First-principles data

compound  space group  case  theory  remark  result  measured
Nb2S3Se  -  sheet, on the lattice of Mo2S3Se  HSEsol  -  theoretical VBM–CBM gap 0.0 eV  -
orthorhombic Al2Co2Er5  Pbam, no. 55  -  PBE  -  cell length a 6.980 angstrom; b lattice parameter 13.79 angstrom; lattice parameter c 4.108 angstrom  -
NbMoCN  C2  -2% biaxial strain in the (001) plane  SevenNet-0 (machine-learned potential)  -  mean atomic volume 11 A^3/atom  -
Sb2Te3  -  sheet  HSE06+D3(BJ)  -  theoretical VBM–CBM gap 1.2 eV  -
monoclinic NbHfO4  P2_1, no. 4  -  PBE  doubtful  D(E) averaged from about 0.4 eV below to about 0.4 eV above E_F 0.412 states/eV per atom  -
hexagonal Re3N  P-6m2, no. 187  +2% biaxial strain in the (11-20) plane  r2SCAN  doubtful: the k-mesh, or the interpolation on it, may be too coarse  D(E) averaged from about 0.2 eV below to about 0.2 eV above E_F 0.447 states/eV per atom; average Fermi velocity 5.957 10⁵ m/s  -
monoclinic TiHfO4  Pc, no. 7  on the lattice of HfZrO4  GW (G0W0 from PBE)  -  theoretical smallest direct gap 4.558 eV  -
tetragonal AlScLa2O6  P4/mmm, no. 123  -  r2SCAN  -  average electron effective mass 0.60 m_0  -
GeBiSbS4  -  sheet  LDA  doubtful  E_vac − E_CBM 5.9 eV  -
orthorhombic AsNbO4  Pna2_1, no. 33  +0.8% uniaxial strain along [001]  HSE06@PBE  -  theoretical smallest direct gap 4.550 eV  -
trigonal Zn7CdS8  P3m1, no. 156  +3.6% shear strain between [0001] and [1-100]  HSE06@PBE  -  theoretical smallest direct gap 2.559 eV  -
trigonal Ga2InAlO6  P-3m1, no. 164  +1.5% biaxial strain in the (10-10) plane  PBE  -  average electron effective mass 0.23 m_0  -
trigonal InLiS2  P3m1, no. 156  -  PBE  -  theoretical smallest direct gap 0.604 eV  InLiS2 (Pna21): band gap = 3.59 eV (298 K)
monoclinic Ti3SiO8  C2, no. 5  -  LDA  doubtful  harmonic average of the effective mass of holes over crystal directions 1.433 m_0  -
orthorhombic GeSn8C  Imm2, no. 44  -  PBEsol  -  theoretical VBM–CBM gap 0.0 eV  -
Pb3Ge  C2/m  -  SevenNet-0 (machine-learned potential)  -  formation energy 0.1 eV per atom  -
WSeTe  -  sheet  PBE  doubtful  ionization energy 5.3 eV  -
hexagonal AlInTe3  P6_3/mmc, no. 194  at 4 GPa  PBE  -  relative change in volume ΔV/V_0 -7.645 %  -
willemite-II Si3N4  I-43d, no. 220  +1% biaxial strain in the (001) plane  HSE06@PBE  -  theoretical smallest direct gap 5.708 eV  unstrained Si3N4 (cubic spinel, Fd-3m): band gap = 4.8 eV (powder, soft X-ray absorption and emission spectroscopy)
cubic PbCo  Pm-3m, no. 221  on the lattice of CoSn  PBEsol  -  bulk modulus B 189 GPa  -
hexagonal Al3ScC3  P6_3/mmc, no. 194  -  PBEsol  -  formation energy -0.4 eV per atom  -
W2S3Se  -  sheet  optB88-vdW  doubtful  ionization energy 5.5 eV  -
hexagonal In2SeS  P-6m2, no. 187  P-6m2 order with 0% unlike pairs  HSE06@PBE  -  theoretical VBM–CBM gap 1.2 eV  -
cubic ZrHf3O8  Pm-3m, no. 221  -  HSE06@PBE  -  theoretical VBM–CBM gap 5.4 eV  -
orthorhombic PtIrO4  Pmmm, no. 47  -1.5% biaxial strain in the (001) plane  PBE  -  mean atomic volume 11 A^3/atom  -
CoPtO2 delafossite  -  -2.25% biaxial strain in the (0001) plane  PBE  -  ε_⊥ (normal to the (0001) plane) 1.180 %  -
GeSnO4  Cmmm  +3% uniaxial strain along [010]  LDA  doubtful: the pseudopotential, basis or grid may have caused an error  wavenumber of the lowest-lying optical phonon at the Brillouin zone centre (negative if imaginary) 110.9 1/cm  -
cubic PtLi2Sb  F-43m, no. 216  -  LDA  -  mean atomic volume 15 A^3/atom  -
CrSBr  -  sheet, +1.2% uniaxial strain in its plane, at right angles to a shortest lattice vector  PBE  -  highest spin moment of any atom 2.927 μB; strain energy per atom 1.156 meV/atom; σ_2D (uniaxial, tensile positive) 1.168 N/m  -
hexagonal HfBeSi  P6_3/mmc, no. 194  -  r²SCAN+rVV10  -  theoretical VBM–CBM gap 0.0 eV  -
TaMoSe3Te  -  sheet, +1% biaxial strain in its plane  WC  -  theoretical VBM–CBM gap 0.0 eV  -
PtO2  -  sheet, +1.6% biaxial strain in its plane  rSCAN  without LO-TO splitting  top zone-centre optical mode 570 1/cm  -